1. TiNbAlC in P-6m2, -0.5% biaxial strain in the (0001) plane: optB88-vdW mean atomic volume 14.2 Å³ per atom
2. InGaPBi in Pmm2, orthorhombic: TPSS density of electronic states g(E) within roughly 0.2 eV on either side of the Fermi level 0.102 states/eV per atom
3. BaSnP2O8 in C2/m, +0.8% uniaxial strain along [001]: LDA electron effective mass 0.63 m_0
4. Hg3SeTe2 in P3m1: r2SCAN+rVV10 mean atomic volume 33.0 Å³ per atom
5. TiMoCo in Ima2, orthorhombic, +2.4% (100) biaxial strain: GGA-PBEsol cell length a 4.700 angstrom, cell length b 5.983 angstrom, lattice constant c 6.015 angstrom, theoretical density 7.963 g/cm^3, avg. NN distance r_NN 2.477 angstrom, shortest Mo–neighbor distance in the first coordination shell 2.542 angstrom
6. PbSi5C3Ge3 in Cm, monoclinic: GGA-PBEsol formation energy from the elements 0.25 eV per atom
7. ScInAl2O6 in R3, rhombohedral, uniaxially strained by -3% along [0001]: GGA-PBE mean atomic volume 10.1 Å³ per atom
8. K2NiF4-type Ba2PbO4: GGA-PBE mean atomic volume 18.5 Å³ per atom [observed: volume 17.53 Å³/atom (diffraction)]
9. Ac3Si in P63/mmc: PET-OMat-S (machine-learned potential) isotropic shear modulus μ (Hill approximation) 7.45 GPa, VRH Young's modulus 20.98 GPa, elastic tensor component C11 43.58 GPa, elastic tensor component C12 41.01 GPa, elastic tensor component C13 27.90 GPa, elastic tensor component C33 64.16 GPa
10. MnPS3, two-dimensional crystal: GGA-PBE (remark: not the ground state) net spin moment 0.93 μB per atom
11. Sn2Si2CGe3 in Pm, monoclinic: r²SCAN theoretical E_g 0.00 eV
12. Cs2SiF6 in Fm-3m, cubic: GGA-PBEsol cell length a 8.851 angstrom, theoretical density 3.907 g/cm^3, avg. NN distance r_NN 2.033 angstrom, shortest F–neighbor distance in the first coordination shell 1.708 angstrom, longest F bond length in the first coordination shell 1.708 angstrom [observed: a = 8.864 Å (single crystal, 200 K, single-crystal X-ray diffraction)]
13. Ni4B6O15 in R3: PBE+U highest spin magnetic moment among all atomic sites 1.630 μB
14. HfSnSSe3 in P3m1, trigonal, -2% (0001) biaxial strain: r2SCAN+D3(BJ) mean atomic volume 24.1 Å³ per atom
15. cubic double perovskite Sr2GaSbO6: GGA-PBE formation energy from the elements -2.06 eV per atom
16. TmLa in P-6m2, hexagonal: GGA-PBE net spin moment 0.56 μB per atom
17. CdNi3Mn4O12 in Im-3, cubic: r²SCAN net spin moment 0.30 μB per atom
18. PbHgSe2 in R3m: GW (G₀W₀@PBE) theoretical E_g 0.91 eV
19. Sr6GaN5 in P63/mcm, +3% biaxial strain in the (0001) plane, other dimensions held: SevenNet-l3i5+D3(BJ) (machine-learned potential) elastic strain energy 16.40 meV/atom, avg. in-plane stress (+ = tension) 4.035 GPa
20. BaZnOS in Cmcm: r²SCAN cell length a 3.954 angstrom, cell length b 12.90 angstrom, lattice constant c 6.124 angstrom, theoretical density 5.331 g/cm^3, avg. NN distance r_NN 2.285 angstrom [observed: a = 3.962, b = 12.854, c = 6.117 Å (240 K, diffraction, on the paper's own axes)]
21. BaPbTiSnO6 in F-43m, cubic, uniaxially strained by +1.2% along [001]: PET-OMAD-S (machine-learned potential) mean atomic volume 13.1 Å³ per atom
22. GeSi2N4 in Pm, monoclinic: GGA-PBE mean atomic volume 11.3 Å³ per atom
23. ordered CdSn0.5Ge0.5O3 in R3, rhombohedral, +1% (0001) biaxial strain: GGA-PBE electron effective mass 0.13 m_0
24. hexagonal diamond Si in P63/mmc, +2.4% uniaxial strain along [0001]: HSE theoretical E_g 1.11 eV [observed: unstrained Si (4-layer polytype, P63/mmc): band gap 1.2 eV (optical transmission)]
25. alpha-quartz SiO2, +0.8% (0001) biaxial strain: GGA-PBEsol theoretical min. direct gap 6.062 eV [observed: unstrained SiO2 (P42/mnm): optical gap 8.75 eV (single crystal, 290 K, optical absorption threshold)]
26. NaLaTi2O6 in P4/mmm, tetragonal: GGA-PBE (remark: without LO-TO splitting) highest-frequency Γ mode without LO–TO splitting 749 1/cm
27. Hf2N in P42/mnm, tetragonal: GGA-PBE density of electronic states g(E) within roughly 0.2 eV on either side of the Fermi level 0.408 states/eV per atom
28. B2 NbRu in Pm-3m, cubic: MACE-MPA-0 (machine-learned potential) mean atomic volume 16.1 Å³ per atom [observed: volume 16.14 Å³/atom (diffraction)]
29. ScGaO3 in C2/m, monoclinic, uniaxially strained by -2% along [100]: PET-OMat-S+D3(BJ) (machine-learned potential) mean atomic volume 11.8 Å³ per atom
30. SiWO5 in I4mm, tetragonal: HSE06@PBE theoretical min. direct gap 3.523 eV
31. ordered Ga0.25Al0.75As in Cc, monoclinic: GFN1-xTB (tight binding) mean atomic volume 22.2 Å³ per atom
32. TaNBr in P3m1, trigonal, under 4.5 GPa pressure: PBE+D3(BJ) cell length a 3.223 angstrom, lattice constant c 21.43 angstrom, theoretical density 9.469 g/cm^3, avg. NN distance r_NN 2.258 angstrom, shortest N–neighbor distance in the first coordination shell 1.724 angstrom, longest N bond length in the first coordination shell 2.060 angstrom